Ba3InO (No. 221) by r²SCAN → a-axis length 5.504 Å, volumetric mass density 5.405 g cm⁻³, average nearest-neighbor distance 2.980 Å
CdHgSTe (Pmm2) by r²SCAN → a-axis length 4.424 Å, length of lattice vector b 4.427 Å, lattice parameter c 6.188 Å, volumetric mass density 6.476 g cm⁻³, average nearest-neighbor distance 2.647 Å
YSc2S3 (No. 164) by r²SCAN → a-axis length 3.757 Å, lattice parameter c 9.228 Å, volumetric mass density 4.048 g cm⁻³, average nearest-neighbor distance 2.637 Å
FeC2N2S2 (No. 2) by rVV10 → a-axis length 5.588 Å, volumetric mass density 2.611 g cm⁻³, average nearest-neighbor distance 1.417 Å
MoPt2 (No. 71), +0.8% equibiaxial strain in (100) by r²SCAN → a-axis length 2.744 Å, length of lattice vector b 3.987 Å, lattice parameter c 8.372 Å, volumetric mass density 17.63 g cm⁻³, average nearest-neighbor distance 2.735 Å, shortest Mo–neighbor distance in the first coordination shell 2.744 Å [lab value: MoPt2 (Immm): a = 2.748, b = 3.915, c = 8.238 Å (diffraction, on the paper's own axes)]
ScMo5 (No. 12), -1.5% equibiaxial strain in (001) by r²SCAN → a-axis length 10.00 Å, length of lattice vector b 3.130 Å, lattice parameter c 6.415 Å, volumetric mass density 9.108 g cm⁻³, average nearest-neighbor distance 2.691 Å, shortest Mo–neighbor distance in the first coordination shell 2.640 Å
discandium carbide (No. 164), +1% equibiaxial strain in (0001) by r²SCAN → a-axis length 3.356 Å, lattice parameter c 5.650 Å, volumetric mass density 3.071 g cm⁻³, average nearest-neighbor distance 2.291 Å, shortest C–neighbor distance in the first coordination shell 2.291 Å, distance from C to its farthest first-shell neighbor 2.291 Å
Ge2NiF6 (P-3) by rVV10 (remark: doubtful: the cell may not be fully relaxed) → a-axis length 5.886 Å, lattice parameter c 4.216 Å, volumetric mass density 4.174 g cm⁻³, average nearest-neighbor distance 1.993 Å
HgSnF6 (No. 148) by r²SCAN (remark: doubtful: two programs disagree under PBEsol) → a-axis length 5.260 Å, lattice parameter c 15.24 Å
Fr2BaSrF6 (Fm-3m) by r²SCAN → a-axis length 9.853 Å, volumetric mass density 5.451 g cm⁻³, average nearest-neighbor distance 2.621 Å, mean Fr–neighbor distance (12 nearest neighbors) 3.484 Å
Zr2N2Te (P63/mmc), at 10 GPa by r²SCAN → a-axis length 3.636 Å, lattice parameter c 13.75 Å, volumetric mass density 7.132 g cm⁻³, average nearest-neighbor distance 2.312 Å, shortest Te–neighbor distance in the first coordination shell 3.014 Å, distance from Te to its farthest first-shell neighbor 3.636 Å
InB3N4 (No. 8), -1% equibiaxial strain in (001) by r²SCAN → a-axis length 9.382 Å, length of lattice vector b 2.627 Å, lattice parameter c 5.733 Å, volumetric mass density 4.918 g cm⁻³, average nearest-neighbor distance 1.561 Å, shortest N–neighbor distance in the first coordination shell 1.465 Å
GaB2NAs2 (P3m1) by HSE06 → a-axis length 3.319 Å, lattice parameter c 8.189 Å, volumetric mass density 5.426 g cm⁻³, average nearest-neighbor distance 1.880 Å, shortest N–neighbor distance in the first coordination shell 1.562 Å, distance from N to its farthest first-shell neighbor 1.562 Å
Ac3O4Br (No. 123) by r²SCAN → a-axis length 4.235 Å, lattice parameter c 9.870 Å, volumetric mass density 7.739 g cm⁻³, average nearest-neighbor distance 2.586 Å
Cd3S2Se (Immm), at 0.5 GPa by HSE06 → a-axis length 3.900 Å, length of lattice vector b 5.527 Å, lattice parameter c 11.71 Å, volumetric mass density 6.319 g cm⁻³, average nearest-neighbor distance 2.718 Å, shortest Cd–neighbor distance in the first coordination shell 2.697 Å
zincblende cadmium sulfide (No. 216), uniaxially strained by +1.6% along [111] by r²SCAN → a-axis length 5.890 Å, volumetric mass density 4.698 g cm⁻³, average nearest-neighbor distance 2.549 Å, shortest S–neighbor distance in the first coordination shell 2.549 Å, distance from S to its farthest first-shell neighbor 2.555 Å, mean strain normal to the load axis -0.497 % [lab value: unstrained CdS (zincblende, F-43m): a = 5.83 Å (300 K), density = 4.87 g/cm³ (300 K)]
SrCaZnN2 (No. 107) by HSE06 → a-axis length 3.732 Å, lattice parameter c 12.73 Å, volumetric mass density 4.141 g cm⁻³, average nearest-neighbor distance 2.085 Å
ordered In0.75Ga0.25Sb0.25As0.75 (No. 38) by r²SCAN → a-axis length 4.328 Å, length of lattice vector b 8.633 Å, lattice parameter c 12.23 Å, volumetric mass density 5.527 g cm⁻³, average nearest-neighbor distance 2.576 Å, shortest In–neighbor distance in the first coordination shell 2.623 Å
ordered MgS0.2Se0.2Te0.6 (No. 160), uniaxially strained by -0.8% along [0001] by r²SCAN → a-axis length 4.387 Å, lattice parameter c 53.50 Å, volumetric mass density 3.437 g cm⁻³, average nearest-neighbor distance 2.621 Å, shortest S–neighbor distance in the first coordination shell 2.437 Å, distance from S to its farthest first-shell neighbor 2.603 Å
ZrSe (No. 129) by r²SCAN → a-axis length 3.653 Å, lattice parameter c 6.260 Å, volumetric mass density 6.768 g cm⁻³, average nearest-neighbor distance 2.743 Å, mean Se–neighbor distance (6 nearest neighbors) 2.872 Å
ordered Ba0.5Ca0.5S (No. 194) by r²SCAN → a-axis length 4.219 Å, lattice parameter c 14.31 Å, volumetric mass density 3.636 g cm⁻³, average nearest-neighbor distance 2.967 Å
ordered In0.2Ga0.2Al0.6P (No. 44), +1% equibiaxial strain in (001) by r²SCAN → a-axis length 3.967 Å, length of lattice vector b 3.967 Å, lattice parameter c 27.53 Å, volumetric mass density 3.222 g cm⁻³, average nearest-neighbor distance 2.399 Å, shortest P–neighbor distance in the first coordination shell 2.378 Å
t-zirconia by r²SCAN → a-axis length 3.601 Å, lattice parameter c 5.228 Å, volumetric mass density 6.036 g cm⁻³, average nearest-neighbor distance 2.074 Å, shortest O–neighbor distance in the first coordination shell 2.074 Å, distance from O to its farthest first-shell neighbor 2.074 Å [lab value: a = 5.11 Å (tetragonal, face-centred fluorite-type cell), density = 6.1 g/cm³ (tetragonal, theoretical density)]
ordered Cd0.6Hg0.4Se (No. 160) by r²SCAN → a-axis length 4.356 Å, lattice parameter c 53.19 Å, volumetric mass density 6.461 g cm⁻³, average nearest-neighbor distance 2.661 Å
ordered Sn0.6Si0.4 (No. 44), uniaxially strained by +1% along [010] by r²SCAN → a-axis length 4.299 Å, length of lattice vector b 4.370 Å, lattice parameter c 30.64 Å, volumetric mass density 4.756 g cm⁻³, average nearest-neighbor distance 2.608 Å, shortest Si–neighbor distance in the first coordination shell 2.477 Å
α′-gallium(III) sulfide (No. 9) by r²SCAN → a-axis length 11.23 Å, length of lattice vector b 6.449 Å, lattice parameter c 7.057 Å, volumetric mass density 3.574 g cm⁻³, conventional unit cell angle β 121.1 ° [lab value: a = 11.121, b = 6.409, c = 7.012 Å (powder, synchrotron X-ray diffraction, on the paper's own axes), density = 3.7 g/cm³ (monoclinic, 298 K)]
Ti3ZnAl2 (No. 65) by r²SCAN → a-axis length 3.945 Å, length of lattice vector b 11.83 Å, lattice parameter c 4.049 Å, volumetric mass density 4.620 g cm⁻³, average nearest-neighbor distance 2.782 Å
MgMnPt2 (No. 47), uniaxially strained by +0.75% along [110] by r²SCAN → a-axis length 3.497 Å, length of lattice vector b 4.171 Å, lattice parameter c 4.170 Å, volumetric mass density 12.82 g cm⁻³, average nearest-neighbor distance 2.721 Å, shortest Mg–neighbor distance in the first coordination shell 2.721 Å
platinum disulfide (No. 166), -1.2% equibiaxial strain in (0001) by rev-vdW-DF2 → a-axis length 3.526 Å, lattice parameter c 31.66 Å, volumetric mass density 7.575 g cm⁻³, average nearest-neighbor distance 2.391 Å, shortest Pt–neighbor distance in the first coordination shell 2.388 Å, distance from Pt to its farthest first-shell neighbor 2.398 Å [lab value: unstrained PtS2 (P-3m1): density = 7.66 g/cm³ (298 K)]
Cd2Mg3ZnTe6 (No. 1) by GGA-PBEsol → a-axis length 7.822 Å, length of lattice vector b 7.824 Å, lattice parameter c 7.827 Å, volumetric mass density 4.784 g cm⁻³, average nearest-neighbor distance 2.722 Å
Rb2AuCuSe2 (C2/m) by r²SCAN → a-axis length 15.28 Å, length of lattice vector b 5.126 Å, lattice parameter c 5.261 Å, volumetric mass density 4.750 g cm⁻³, average nearest-neighbor distance 2.706 Å, conventional unit cell angle β 91.12 °
CaGeF6 (No. 148) by r²SCAN (remark: doubtful: two programs disagree under PBEsol) → a-axis length 5.294 Å [lab value: a = 5.41, c = 13.983 Å (powder X-ray diffraction)]